{"compound": "Sr4Zr3O10", "space_group": "I4/mmm", "system": "+3% [100] uniaxial strain", "method": "GGA-PBEsol", "calculated minimum direct band gap [eV]": 3.288}
{"compound": "GaAlPSb", "space_group": "Pmc21", "method": "N12-SX", "calculated minimum direct band gap [eV]": 0.998}
{"compound": "HgAl2Po4", "space_group": "I-4", "system": "+3% biaxial strain in the (001) plane, other dimensions held", "method": "HSE", "calculated minimum direct band gap [eV]": 0.792, "total energy per atom referenced to zero strain [meV per atom]": 10.19, "⟨σ_∥⟩ (tension positive) [GPa]": 1.474}
{"compound": "BeK2F4", "space_group": "I-42m", "method": "SCAN", "calculated minimum direct band gap [eV]": 7.454}
{"compound": "MgHg2S3", "space_group": "Cc", "method": "HSE", "calculated minimum direct band gap [eV]": 1.624, "median energy of optical excitations [eV]": 5.950}
{"compound": "ilmenite CdSnO3", "method": "GW (G0W0@r2SCAN)", "calculated minimum direct band gap [eV]": 2.806, "experiment": "band gap = 3.07 eV (ilmenite)"}
{"compound": "C2H6Zn", "space_group": "P21/c", "method": "DD-RSH-CAM", "calculated minimum direct band gap [eV]": 7.396}
{"compound": "C2H8ClNOSi", "space_group": "P-1", "method": "r2SCAN+rVV10", "calculated minimum direct band gap [eV]": 5.519}
{"compound": "C4H6I2N2Zn", "space_group": "Cmcm", "system": "at 2 GPa", "method": "DD-PBE0+SOC", "calculated minimum direct band gap [eV]": 5.988}
{"compound": "C14H14N4O6", "space_group": "P-1", "system": "at p = 0.5 GPa", "method": "HSE06+D3", "calculated minimum direct band gap [eV]": 3.606}
{"compound": "CTe2", "space_group": "Pbcn", "method": "RS-DDH", "calculated minimum direct band gap [eV]": 1.928}
{"compound": "MgGeF6", "space_group": "P-31c", "method": "r²SCAN", "calculated minimum direct band gap [eV]": 6.941}
{"compound": "Ga2SeS", "space_group": "P2/m", "method": "DD-RSH-CAM", "calculated minimum direct band gap [eV]": 2.554}
{"compound": "Sc3YSe3S3", "space_group": "R3", "method": "HSE", "calculated minimum direct band gap [eV]": 2.668}
{"compound": "MgTlO6I", "space_group": "P312", "method": "SCAN", "calculated minimum direct band gap [eV]": 1.107}
{"compound": "CdTeMoO6", "space_group": "P21212", "system": "fixed CoTeMoO6 cell", "method": "r2SCANh", "calculated minimum direct band gap [eV]": 3.986, "experiment": "unstrained CdTeMoO6 (tetragonal, P-421m): band gap = 3.59 eV"}
{"compound": "P8Se11O", "space_group": "P1", "method": "HSE06+D3(BJ)", "calculated minimum direct band gap [eV]": 2.681}
{"compound": "AlGaSe2", "space_group": "Cm", "method": "LDA", "calculated minimum direct band gap [eV]": 1.301}
{"compound": "Ba4Zr3S10", "space_group": "I4/mmm", "system": "-3% [110] uniaxial strain", "method": "PBE0", "calculated minimum direct band gap [eV]": 2.045, "total energy per atom referenced to zero strain [meV per atom]": 6.775, "uniaxial normal stress (compression negative) [GPa]": -2.774}
{"compound": "LiCuPb2Cl6", "space_group": "R3", "method": "LDA", "remark": "doubtful: it relaxed to a cell whose proportions differ from the given one's by over 8%", "calculated minimum direct band gap [eV]": 1.901}
{"compound": "PbBr2", "space_group": "Pnma", "system": "fixed PbCl2 cell", "method": "evGW@r2SCAN", "calculated minimum direct band gap [eV]": 4.434}
{"compound": "Ga4Al4TeSe7", "space_group": "P3m1", "system": "under biaxial strain of +1.5% in the (0001) plane, other dimensions fixed", "method": "LDA", "calculated minimum direct band gap [eV]": 0.804}
{"compound": "C7H5NO5", "space_group": "P-1", "system": "-0.75% biaxial strain in the (001) plane", "method": "r2SCANh", "calculated minimum direct band gap [eV]": 3.437}
{"compound": "Sc2S2Se", "space_group": "R-3m", "method": "CAM-B3LYP", "calculated minimum direct band gap [eV]": 6.133}
{"compound": "C8H4Cl2N2", "space_group": "C2/c", "method": "LDA", "calculated minimum direct band gap [eV]": 2.548}
{"compound": "Cs2TeCl4I2", "space_group": "I4/m", "method": "GGA-PBEsol", "calculated minimum direct band gap [eV]": 1.937}
{"compound": "Hf2Zr2S7Se", "space_group": "P3m1", "method": "HSE06+D3", "calculated minimum direct band gap [eV]": 1.853, "m_h* (harmonic average over directions) [mₑ]": 0.326}
{"compound": "BaSrCl4", "space_group": "P4/mmm", "system": "+2.4% biaxial strain in the (110) plane", "method": "TASK", "calculated minimum direct band gap [eV]": 7.406}
{"compound": "GeHf4S7Se3", "space_group": "P3m1", "method": "HSE", "calculated minimum direct band gap [eV]": 1.502}
{"compound": "WMoSe4", "space_group": "Cmm2", "method": "N12-SX", "calculated minimum direct band gap [eV]": 1.907, "experiment": "WMoSe4 (alloy, P63/mmc): smallest direct gap = 1.56 eV (optical absorption at room temperature)"}
{"compound": "InGa2Al3N6", "space_group": "P3m1", "method": "r²SCAN", "calculated minimum direct band gap [eV]": 1.728}
{"compound": "chalcopyrite MgGeAs2", "system": "+1.2% (100) biaxial strain", "method": "HSE", "calculated minimum direct band gap [eV]": 1.477, "m_h* (harmonic average over directions) [mₑ]": 0.205, "total energy per atom referenced to zero strain [meV per atom]": 1.821, "⟨σ_∥⟩ (tension positive) [GPa]": 1.012}